First-principles data

Cs2Rb2Cl3Br (space group P4mm, no. 99), +0.8% biaxial strain in the (100) plane | DFT-PBE | static k value 11.3
smithsonite (zinc carbonate) (space group R-3c, no. 167), +0.8% biaxial strain in the (0001) plane | DFT-r2SCAN | static k value 10.0 [experiment: unstrained ZnCO3 (R-3c): static permittivity 9.58 (powder, coaxial line at 900 MHz)]